First-principles data

crystal & symmetry & theory & remark & result & lab value \\
\hline
Cs2BeCl4 & P21/m & r2SCAN meta-GGA & - & crystal density 3.03 g/cm3; E_compound − E_competing phases 18 meV/atom; cohesive energy per atom 3.58 eV per atom & - \\
Cl6Li3Mo & R3m & r2SCAN+D4 & - & crystal density 2.48 g/cm3; E_compound − E_competing phases 62 meV/atom & - \\
NaSbTe2 & C2/c & HSE06 hybrid DFT & - & calculated smallest valence-to-conduction band separation at the same k-point 0.77 eV & NaSbTe2 (alloy, Fm-3m): band gap = 0.47 eV \\
Pt2TbZn & P63/mmc & GGA-PBE & 4f moments left out & magnetization M 0.00 μB per atom & - \\
AsEuSr & I4/mmm & r2SCAN meta-GGA & - & magnetization M 2.54 μB per atom & - \\
KNa2P2Rb3 & P-3m1 & r2SCAN+rVV10 & - & crystal density 2.60 g/cm3; E_compound − E_competing phases 0 meV/atom; cohesive energy per atom 1.98 eV per atom & - \\
NaO3Ru & Pnna & r2SCAN meta-GGA & - & maximum magnetic moment on an individual atom 1.55 μ_B; magnetization 0.59 T & - \\
silver selenide (Ag2Se) & P4212 & HSE06 hybrid DFT & - & calculated smallest valence-to-conduction band separation at the same k-point 1.34 eV & Ag2Se (P212121): band gap = 0.2 eV (polycrystal) \\
WMoO3N & Pc & r2SCAN meta-GGA & - & average volume per atom 11.4 Å³/atom & - \\
LaFe3P & P4/nmm & GGA-PBE & - & ΔH_f -0.51 eV per atom & - \\
K2NaCoCl6 & C2/m & HSE06 hybrid DFT & - & calculated band gap 3.43 eV & - \\
HgPbRh & P4/mbm & r2SCAN+rVV10 & - & magnetization M 0.00 μB per atom & - \\
NiO6RuSr2 & I4/m & r2SCAN+U & - & ΔH_f -2.08 eV per atom & - \\
BaF2O5Ru2 & C2 & r2SCAN+rVV10 & - & magnetization M 0.00 μB per atom & - \\
F7NaTaTl & Cmcm & r2SCAN meta-GGA & - & crystal density 5.81 g/cm3; E_compound − E_competing phases -12 meV/atom; cohesive energy per atom 4.92 eV per atom & - \\
AsMo6Os & Pm-3 & GGA-PBE & - & average volume per atom 15.4 Å³/atom & - \\